crystal & symmetry & system & measured & functional & remark & result \\
\hline
Ba4Ta2O9 & P63/m & Ru substituting for Ta, 1 in 4 & - & r²SCAN+D3(BJ) & doubtful: it includes the strain energy of another functional's geometry & substitution energy 7.3 eV \\
S8 Ta2 V1 W1 & Imm2 & neutral tantalum vacancy defect (Va_Ta), vs. pure elements, 24 atoms/cell & - & OFR2 & doubtful: it includes the strain energy of another functional's geometry & formation energy 5.4 eV \\
Al2 Ge1 La2 & Cmcm & (100) slab, t_film = 6.1 Å & - & r²SCAN & doubtful: the cells may differ in a second way, such as a distortion that only some of them made, so their differences needn't come from the stated change & work function 3.2 eV \\
Au2 Mg1 Sc1 & P63/mmc & (10-10) slab, t_film = 11.8 Å & - & GGA-PBEsol & - & work function 4.0 eV \\
Lu1 O3 Sc1 & P63/mmc & (11-20) slab, t_film = 7.0 Å & - & vdW-DF-cx & - & ionization energy 4.8 eV \\
Cd3 Hg2 S1 Te4 & R3m & (11-20) slab, t_film = 6.8 Å & - & PET-OMat-S (machine-learned potential) & - & surface energy 0.2 J/m2 \\
C3 Co1 S6 Ta6 & C2/m & - & - & SOGGA & - & density of states within about 0.4 eV of the Fermi level 0.337 states/eV per atom; spin polarisation near the Fermi level -12.69 %; largest spin moment on one atom 1.497 μB \\
scheelite-type ScVO4 & - & cadmium substitutional on vanadium (Cd_V), 1 of 4 replaced & - & r²SCAN & - & net spin moment of the cell 1 μB; largest spin moment on one atom 0.719 μB \\
Ag1 Cu1 Zn2 & R-3m & - & - & SOGGA & - & density of states within about 0.2 eV of the Fermi level 0.270 states/eV per atom; mean Fermi velocity 11.10 10⁵ m/s \\
Al10 Cu2 Pt3 & I4/mmm & neutral aluminum antisite on the platinum site (Al_Pt) (site 1 of 2), vs. pure elements, 30 atoms/cell & - & HSE & doubtful: it includes the strain energy of another functional's geometry & formation energy 3.2 eV \\
ilmenite-type ZnSnO3 & R-3 & Te substituting for Zn, 1 in 8 & undoped ZnSnO3 (R-3): band gap = 3.7 eV (powder, optical absorption) & HSE & - & calculated widest gap near the Fermi level 1.965 eV; calculated gap between filled and empty levels 1.965 eV \\
Au5Cu4Ga2 & C2/m & (100) surface, 12.8 Å film & - & GGA-PBEsol & - & work function 4.8 eV \\
Ba1 Bi1 Br1 Ca1 & R-3m & - & - & r²SCAN+rVV10 & - & calculated smallest direct gap 2.269 eV \\
TaVSi & P4/nmm & (100) surface, 8.8 Å film & - & GGA-PBEsol & - & surface energy 3.0 J/m2 \\
Al3 Ge2 Hf3 Pt1 & P-62m & - & - & HSE12s & - & density of states within about 0.2 eV of the Fermi level 0.512 states/eV per atom \\
orthorhombic CaVO3 & Pnma & (100) slab, t_film = 10.6 Å & - & PET-OMat-S (machine-learned potential) & - & surface energy 0.9 J/m2 \\
Cr2 O8 Sr1 Y1 & I-4m2 & neutral oxygen vacancy defect (Vac_O) (site 1 of 2), supercell size: 36 atoms & - & HSE & - & density of states within about 0.4 eV of the Fermi level 0.080 states/eV per atom; spin polarisation near the Fermi level 85.30 %; net spin moment of the cell 5 μB; largest spin moment on one atom 1.604 μB \\
Ag3 Al3 Cu1 & R3 & - & - & r²SCAN & - & bulk modulus 108 GPa \\
B1 Se1 & Fmm2 & 2D slab, 1 ML & - & revTPSS & - & ionization energy 5.7 eV \\
Mg1 N2 Ti1 & R-3m & (11-20) slab, t_film = 13.5 Å & - & HISS & - & electron affinity 2.7 eV \\
C2 Ge1 Hf4 P1 & P-6m2 & - & - & PET-OMat-S (machine-learned potential) & without LO-TO splitting & highest zone-center phonon frequency 539 cm-1 \\
Be1 Sb2 Si1 & I-42d & (110) slab, t_film = 12.3 Å & - & LAK & doubtful: it includes the strain energy of another functional's geometry & surface energy 0.8 J/m2 \\
W3MoS3Te5 & P1 & neutral W vacancy (site 1 of 3), 24-atom cell, from the pure elements & - & LDA & doubtful: it includes the strain energy of another functional's geometry & formation energy 3.1 eV \\
Al2 Ga4 N5 P1 & Cm & neutral gallium vacancy defect (Vac_Ga) (site 3 of 4), supercell size: 36 atoms & - & HSE & - & calculated gap between filled and empty levels 0.000 eV; largest spin moment on one atom 0.540 μB \\